Na2PtH6 (Fm-3m, cubic), pH: 7; a Pourbaix diagram (r2SCAN, with tabulated energies of ions and oxides); Pourbaix decomposition energy at pH 7 and 0.4 V 0.75 eV atom⁻¹; mole fraction of constituent elements other than O and H leached or evolved as gas at 0.4 V, pH 7 67 %; V(O-containing solid products)/V(parent) at pH 7, E = 0.4 V 0.0